Compound  Symmetry  Case  Method  Remark  Result  measured
wurtzite aluminum arsenide  P63mc  -  LDA  -  computed smallest direct gap 1.537 eV  AlAs (F-43m): smallest direct gap = 3.02 eV (300 K)
MgTiB4  P6/mmm  -  PET-MAD-S 1.6 (machine-learned potential)  -  bulk modulus 151 GPa  -
CoV2Se4  C2/m  -  PBEsol  -  shortest distance between two atoms 2.370 Å  -
Li3N  P6/mmm  neutral Li vacancy (6-fold site), 32-atom cell  PBEsol  -  mean outward shift of the defect site's first shell of neighbours -0.209 Å; largest shift of a host atom 0.534 Å  -
B20 iron monosilicide  -  (001) surface plane, 11.2 Å thick film  rev-vdW-DF2  doubtful  computed band gap 0.00 eV  bulk FeSi (cubic B20, P213): band gap = 0.07 eV (single crystal, 10 K, infrared reflectivity with Kramers-Kronig analysis)
CdIn2  -  film with its surfaces parallel to the (001) planes, approx. thickness: 8 Å, orientation: {111} (parent cubic basis), substitution: Al for outermost In  PBE  -  work function 4.49 eV  -
D023 ZrAl3  I4/mmm  Y substituting for Zr, 25% Y  LDA  -  density of states within about 0.4 eV of the Fermi level 0.293 states/eV per atom  -
cobalt gallate  I41/amd  -  r2SCAN  -  largest spin moment on one atom 2.653 μB  -
ordered Sn0.75Si0.25  I-42d  (110) surface plane, 8.4 Å thick film  PBEsol  -  density of states within about 0.2 eV of the Fermi level 0.427 states/eV per atom  -
SrCu2O3  Cmmm  (100) surface plane, 7.8 Å thick film  r2SCAN  -  surface energy 0.95 J/m2  -
MoSTe  -  neutral Te-on-S antisite in a sheet, 36-atom cell  PBEsol  -  computed widest gap near the Fermi level 1.140 eV; computed gap between filled and empty levels 1.140 eV  -
W3MoO12  P4  N substituting for O (site 6 of 6), 1 in 24  PBEsol  doubtful  net spin moment of the cell 1 μB  -
ordered PtGe0.5Si0.5  -  film with its surfaces parallel to the (001) planes, thickness ≈ 7 Å, indices referred to the ordered cell  r2SCAN+rVV10  -  density of states within about 0.2 eV of the Fermi level 0.335 states/eV per atom  -
ordered Hf0.5Zr0.5S2  C2/m  nanosheet, 1L  HSE06@PBE  -  electron affinity 4.74 eV  -
6R-CaSi2  R-3m  Al substituting for Si (site 1 of 2), 1 in 16  PBEsol  -  lattice constant a 3.883 Å; lattice constant c 29.80 Å; mean distance from the doped site to its 3 nearest neighbours 2.400 Å; change in volume per atom 1.379 %  -
SnSi5C6  P3m1  -  PBE  -  lattice constant a 3.181 Å; lattice constant c 15.70 Å  -